Nb2Zr2N3 (space group I4/mmm), +1.2% uniaxial strain along [110] by PET-OMat-S (machine-learned potential) → volume 13.0 Å³/atom
orthorhombic MgAu2CrF7 (space group Imma, orthorhombic) by PBE+U → volume 14.6 Å³/atom
rhombohedral MgZnO2 (space group R-3m, rhombohedral) by rigid-ion Morse (force field) → volume 9.3 Å³/atom
monoclinic MoW4 (space group C2/m, monoclinic) by DFT (PBE) → volume 16.1 Å³/atom
thortveitite-type In2Ge2O7 by PET-OMAD-S (machine-learned potential) → volume 13.0 Å³/atom; vs measured: volume = 12.54 Å³/atom (diffraction)
hexagonal GaN (space group P63/mmc, hexagonal) by DFT-LDA → volume 14.7 Å³/atom; vs measured: GaN (P63mc): volume = 11.52 Å³/atom (diffraction)
fluorite TiO2 by rigid-ion Morse (force field) → volume 10.0 Å³/atom; vs measured: TiO2 (P42/mnm): volume = 10.39 Å³/atom (diffraction)
orthorhombic Ag4In2SnSb (space group Pmm2, orthorhombic), at 1.5 GPa by PBE+D3 → volume 21.5 Å³/atom
monoclinic ScInSi2O7 (space group C2/m, monoclinic) by MACE-MPA-0 (machine-learned potential) → volume 12.2 Å³/atom
trigonal MgCdSSe (space group P3m1, trigonal), -0.8% biaxial strain in the (10-10) plane by DFT (PBE) → volume 26.1 Å³/atom
brannerite-type CdV2O6 (space group C2/m, monoclinic), +2% biaxial strain in the (010) plane by PET-OMat-S (machine-learned potential) → volume 12.8 Å³/atom; vs measured: unstrained CdV2O6 (C2/m): volume = 12.01 Å³/atom (diffraction)
orthorhombic NbWCSi (space group Pmm2, orthorhombic) by DFT (PBEsol) → volume 13.4 Å³/atom
Cu2CdGeTe4 (space group I-4) by DFT (PBE) → volume 29.6 Å³/atom
tetragonal AsPS4 (space group I-4, tetragonal) by DFT-LDA → volume 22.1 Å³/atom
monoclinic Li3BiNi2O6 (space group C2/m, monoclinic) by PBE+U → volume 10.1 Å³/atom
orthorhombic Pb2RuTaO6 (space group Pmm2, orthorhombic) by DFT (PBEsol) → volume 12.8 Å³/atom